* triclinic Mo6S4Se4Sm (space group P1): r²SCAN (remark: 4f moments left out; the magnetic order is undecided) maximum atomic magnetic moment μ_max 0.22 μ_B, saturation magnetisation μ_0M_s 0.00 T, lowest energy among non-FM spin configurations, referenced to FM -6 meV per magnetic atom
* trigonal Ba3Fe3Ge2NbO14 (space group P321): r²SCAN+U (remark: the magnetic order is undecided) maximum atomic magnetic moment μ_max 3.81 μ_B, saturation magnetisation μ_0M_s 0.17 T, lowest energy among non-FM spin configurations, referenced to FM -21 meV per magnetic atom
* cubic AuNTi3 (space group Pm-3m): r²SCAN maximum atomic magnetic moment μ_max 0.25 μ_B, saturation magnetisation μ_0M_s 0.20 T, abs(P(EF)) 64 %, lowest energy among non-FM spin configurations, referenced to FM 8 meV per magnetic atom
* Gd16Bi15GaO48 (space group R3): r²SCAN (remark: the magnetic order is undecided) maximum atomic magnetic moment μ_max 6.87 μ_B, saturation magnetisation μ_0M_s 0.00 T, lowest energy among non-FM spin configurations, referenced to FM -3 meV per magnetic atom
* TbMn6Ge6 (space group P6/mmm): r²SCAN (remark: 4f moments left out) maximum atomic magnetic moment μ_max 2.46 μ_B, saturation magnetisation μ_0M_s 0.00 T, abs(P(EF)) 0.00 %, lowest energy among non-FM spin configurations, referenced to FM -18 meV per magnetic atom [experiment: ordered moment 8.43 μB (for Tb, 2 K, neutron diffraction)]
* monoclinic Gd4N2Se3 (space group C2/m): r²SCAN maximum atomic magnetic moment μ_max 6.84 μ_B, saturation magnetisation μ_0M_s 0.00 T, lowest energy among non-FM spin configurations, referenced to FM -5 meV per magnetic atom
* rhombohedral Au5MnY3 (space group R-3): r²SCAN+rVV10 (remark: the magnetic order is undecided) maximum atomic magnetic moment μ_max 4.19 μ_B, saturation magnetisation μ_0M_s 0.26 T, abs(P(EF)) 7 %, lowest energy among non-FM spin configurations, referenced to FM -5 meV per magnetic atom
* tetragonal Cu3FeS4 (space group I-42m): HSE maximum atomic magnetic moment μ_max 3.67 μ_B, saturation magnetisation μ_0M_s 0.24 T, lowest energy among non-FM spin configurations, referenced to FM 195 meV per magnetic atom
* monoclinic AgO6PtTe (space group C2/c): r²SCAN maximum atomic magnetic moment μ_max 0.37 μ_B, saturation magnetisation μ_0M_s 0.00 T
* ferberite (iron tungstate) (space group P2/c): r²SCAN+U maximum atomic magnetic moment μ_max 3.45 μ_B, saturation magnetisation μ_0M_s 0.00 T, lowest energy among non-FM spin configurations, referenced to FM -5 meV per magnetic atom [experiment: ordered moment 4.75 μB (for Fe, 30 K, neutron powder diffraction)]
* antiperovskite Mn3NSn (space group Pm-3m): r²SCAN (remark: the magnetic order is undecided) maximum atomic magnetic moment μ_max 3.31 μ_B, saturation magnetisation μ_0M_s 0.61 T, abs(P(EF)) 19 %, lowest energy among non-FM spin configurations, referenced to FM -195 meV per magnetic atom [experiment: ordered moment 2.5 μB (powder, for Mn, 250 K, neutron diffraction), saturation moment per atom 0.396 μB (perovskite, ferromagnetic, per Mn atom)]
* SrCoRuO5 (space group C2/c): HSE maximum atomic magnetic moment μ_max 2.83 μ_B, saturation magnetisation μ_0M_s 0.11 T, lowest energy among non-FM spin configurations, referenced to FM -206 meV per magnetic atom
* Cd16Be7RhO24 (space group P1): r²SCAN maximum atomic magnetic moment μ_max 1.42 μ_B, saturation magnetisation μ_0M_s 0.00 T, lowest energy among non-FM spin configurations, referenced to FM -13 meV per magnetic atom
* triclinic Ba7MnO32W8 (space group P1): B3LYP (remark: the magnetic order is undecided) maximum atomic magnetic moment μ_max 4.23 μ_B, saturation magnetisation μ_0M_s 0.07 T
* cubic Hg2Ir2O7 (space group Fd-3m): r²SCAN (remark: the magnetic order is undecided) maximum atomic magnetic moment μ_max 0.22 μ_B, saturation magnetisation μ_0M_s 0.10 T, abs(P(EF)) 4 %, lowest energy among non-FM spin configurations, referenced to FM -1 meV per magnetic atom
* hexagonal CsO9U3 (space group P6/mmm): r²SCAN (remark: the magnetic order is undecided) maximum atomic magnetic moment μ_max 0.30 μ_B, saturation magnetisation μ_0M_s 0.05 T, abs(P(EF)) 100 %, lowest energy among non-FM spin configurations, referenced to FM 0.0 meV per magnetic atom
* monoclinic AlLi2Ni3O6 (space group C2): r²SCAN+U maximum atomic magnetic moment μ_max 1.66 μ_B, saturation magnetisation μ_0M_s 0.00 T, lowest energy among non-FM spin configurations, referenced to FM -55 meV per magnetic atom
* tetragonal MnSe5Sn4 (space group I4): r²SCAN maximum atomic magnetic moment μ_max 4.39 μ_B, saturation magnetisation μ_0M_s 0.00 T, lowest energy among non-FM spin configurations, referenced to FM -13 meV per magnetic atom
* Zr2FeGe2 (space group C2/m): r²SCAN maximum atomic magnetic moment μ_max 2.23 μ_B, saturation magnetisation μ_0M_s 0.00 T, abs(P(EF)) 0.00 %, lowest energy among non-FM spin configurations, referenced to FM -50 meV per magnetic atom
* triclinic Mn4O24Sb4Sr7Zn (space group P1): HSE maximum atomic magnetic moment μ_max 3.30 μ_B, saturation magnetisation μ_0M_s 0.38 T, lowest energy among non-FM spin configurations, referenced to FM 1 meV per magnetic atom
* FeTa2S6 (space group C2/m): r²SCAN+U+rVV10 (remark: the magnetic order is undecided) maximum atomic magnetic moment μ_max 3.49 μ_B, saturation magnetisation μ_0M_s 0.00 T
* triclinic Bi3O36PdTa12 (space group P1): HSEsol (remark: the magnetic order is undecided) maximum atomic magnetic moment μ_max 0.51 μ_B, saturation magnetisation μ_0M_s 0.02 T
* orthorhombic MnP2V (space group Pmc21): r²SCAN (remark: the magnetic order is undecided) maximum atomic magnetic moment μ_max 2.91 μ_B, saturation magnetisation μ_0M_s 0.00 T, abs(P(EF)) 0.00 %, lowest energy among non-FM spin configurations, referenced to FM -5 meV per magnetic atom
* tetragonal Cr3Ga2Mn (space group P4mm): r²SCAN maximum atomic magnetic moment μ_max 3.47 μ_B, saturation magnetisation μ_0M_s 0.07 T, abs(P(EF)) 12 %
* Ti3AlO (space group Pm-3m): r²SCAN (remark: the magnetic order is undecided) maximum atomic magnetic moment μ_max 0.28 μ_B, saturation magnetisation μ_0M_s 0.24 T, abs(P(EF)) 31 %, lowest energy among non-FM spin configurations, referenced to FM 2 meV per magnetic atom
* tetragonal GdIn5Pt2Sn2 (space group I-4m2): r²SCAN maximum atomic magnetic moment μ_max 7.14 μ_B, saturation magnetisation μ_0M_s 0.00 T, abs(P(EF)) 0.00 %, lowest energy among non-FM spin configurations, referenced to FM -19 meV per magnetic atom
* CaLa7Ta8O8N16 (space group P1): HSE maximum atomic magnetic moment μ_max 0.43 μ_B, saturation magnetisation μ_0M_s 0.00 T
* tetragonal Bi2FeO6 (space group P42/mnm): r²SCAN+rVV10 maximum atomic magnetic moment μ_max 3.71 μ_B, saturation magnetisation μ_0M_s 0.00 T, abs(P(EF)) 0.00 %, lowest energy among non-FM spin configurations, referenced to FM -7 meV per magnetic atom
* cubic Co2FeMn (space group Fm-3m): r²SCAN maximum atomic magnetic moment μ_max 3.15 μ_B, saturation magnetisation μ_0M_s 2.31 T, abs(P(EF)) 21 %, lowest energy among non-FM spin configurations, referenced to FM 244 meV per magnetic atom
* cubic Cu6MoO8 (space group Pm-3): r²SCAN (remark: the magnetic order is undecided) maximum atomic magnetic moment μ_max 1.22 μ_B, saturation magnetisation μ_0M_s 0.00 T
* orthorhombic AsF48Mo7 (space group Immm): HSE06+D3 (remark: the magnetic order is undecided) maximum atomic magnetic moment μ_max 0.24 μ_B, saturation magnetisation μ_0M_s 0.01 T
* GaTa4Te4Se4 (space group F-43m): r²SCAN (remark: the magnetic order is undecided) maximum atomic magnetic moment μ_max 0.14 μ_B, saturation magnetisation μ_0M_s 0.03 T, abs(P(EF)) 82 %